At the EAM (force field) level, CoNi4Pd3 (space group No. 123) shows an elastic constant C44 of 80.28 GPa, a Poisson's ratio (Hill average) of 0.350, a longitudinal speed of sound in a polycrystal of 4.686 km/s, a transverse speed of sound in a polycrystal of 2.248 km/s and an elastic Debye temperature of 323.2 K.
In experiments on unstrained Cu2GeHgS4 (high-temperature orthorhombic, Pmn21), the band gap is 1.6 eV. At the PBEsol+SOC level, stannite Cu2GeHgS4 (under uniaxial strain of +2% in the [100] direction) shows a theoretical band gap of 0.00 eV.
As measured, unstrained Ga2Se3 (Cc) has a volume of 24.56 Å³/atom (diffraction). At the DFT-HSE06 level, Ga2Se3 (space group No. 169) ((10-10) biaxial strain, ε = -0.5%) shows a volume of 25.3 Å³ per atom.
According to r2SCAN+D3(BJ), HfTe8TiZr2 (space group No. 10) (pressure: 2 GPa) has a volume of 28.0 Å³ per atom.
At the AM05 level, AsC2GeW4 (space group No. 187) (remark: doubtful: it includes the strain energy of another functional's geometry) shows a formation energy of 0.13 eV per atom.
At the DFT-HSE06 level, Pb2BeCd3Se6 (space group P3m1) shows a theoretical band gap of 1.41 eV.
At the SevenNet-0 (machine-learned potential) level, ClPrS (space group No. 129) shows a formation energy of -2.15 eV per atom.
At the DFT-r2SCAN level, AlGaB4 (space group C2/m) shows a volume of 8.9 Å³ per atom.
At the r2SCAN+rVV10 level, Cu2IrNi3 (space group No. 164) shows a density of states within about 0.4 eV of the Fermi level of 0.970 states/eV per atom, a spin polarisation near the Fermi level of -46.71 % and a largest spin moment on one atom of 0.780 μB.
According to PET-OMAD-S (machine-learned potential), CoY (space group No. 63) ([100] axis strained by -3%, remaining dimensions unchanged) has an energy relative to the unstrained cell of 5.224 meV/atom and a uniaxial stress, positive in tension of -2.716 GPa.
According to DFT-HSE06, AuMg4PdPt2 (space group No. 166) has a volume of 16.1 Å³ per atom.
At the DFT-PBEsol level, BeHg3S4 (space group No. 215) shows a volume of 22.1 Å³ per atom.
In experiments on CuO (tenorite, C2/c), the formation enthalpy is -156.1 kJ/mol (298.15 K). At the DFT (LDA) level, CuO (space group No. 64) (optimized starting from the Cmc2_1 phase) (remark: doubtful: it includes the strain energy of another functional's geometry) shows a formation energy of -0.61 eV per atom.
According to DFT-r2SCAN, AuO2SeTl5 (space group No. 123) (remark: doubtful: two programs disagree under PBEsol) has a formation energy of -0.35 eV per atom.
According to DFT-r2SCAN, Ge2Sn3C3 (space group Pm) (+1.5% uniaxial strain along [100]) has a density of states within about 0.2 eV of the Fermi level of 0.048 states/eV per atom, an energy relative to the unstrained cell of 1.665 meV/atom and a uniaxial stress, positive in tension of 2.023 GPa.
According to M06-SX, Sr2CdH6 (space group P-3m1) has a theoretical smallest direct gap of 2.994 eV and a hole mass (harmonic mean over directions) of 0.422 m_e.
According to HSE06+D3(BJ), HfPt2Se8V (space group No. 10) ((010)-layered antiferromagnetic order) has a magnetic moment of 0.00 μB per atom.
According to MACE-MPA-0 (machine-learned potential), CoGd6Te2 (space group No. 189) (under uniaxial strain of -2% in the [0001] direction) has a volume of 26.9 Å³ per atom.
At the MACE-MPA-0 (machine-learned potential) level, Au4Ba2GaZn3 (space group No. 115) ((001) biaxial strain, ε = +1.5%) shows a volume of 23.8 Å³ per atom.
At the DFT-PBEsol level, AlCo2SbTa2 (space group No. 122) shows a formation energy of -0.40 eV per atom.
At the GFN1-xTB (tight binding) level, Al4As2GaInP4 (space group No. 8) shows a volume of 22.3 Å³ per atom.
According to vdW-DF-C09, Ga7P4As3 (space group R3m) has a hole mass (harmonic mean over directions) of 0.160 m_e.
At the DFT-r2SCAN level, SnZn4S3Se2 (space group Imm2) shows a volume of 23.1 Å³ per atom.
At the DFT-HSE06 level, Mo2Se2Te4V (space group No. 156) shows a magnetic moment of 0.12 μB per atom.